When B$_3$NAs$_2$ [Imm2] is calculated with GLLB-SC, the harmonic mean of the directional hole effective masses is 0.251 m0.
We ran LDA on β-titanium tribromide (biaxial ε$_∥$ = +2.4%, (0001) plane) and found that its highest spin magnetic moment among all atomic sites is 0.138 Bohr magnetons, its strain energy per atom is 4.554 meV atom⁻¹ and its average in-plane normal stress (+ tensile, − compressive) is 1.102 GPa.
We ran SevenNet-0 (machine-learned potential) on Ga [Im-3m] and found that its V/N is 19.1 Å3/atom. In experiments on Ga (Cmcm), the volume is 18.63 Å³/atom (220 K, diffraction).
We ran PET-MAD-S 1.6 (machine-learned potential) on PbCdTe$_2$ [R-3m] and found that its ΔE$_f$ is -0.47 eV/atom.